CHGNet 0.3.0 (machine-learned potential) predicts that HfPdSi (Pnma) (pressurized to 10 GPa) has a mean atomic volume of 15.4 Å3/atom. In the lab, HfPdSi (Pnma) at ambient pressure shows a volume of 16.05 Å³/atom (diffraction).
PBEsol gives Sr2HfSnO6 (P4/mcc) a mean atomic volume of 13.3 Å3/atom.
MACE-MPA-0 (machine-learned potential) predicts that Nb4AsP3 (Cm) has a mean atomic volume of 16.0 Å3/atom.
PBEsol predicts that Hf4TiSi5 (Immm) has a mean atomic volume of 18.2 Å3/atom.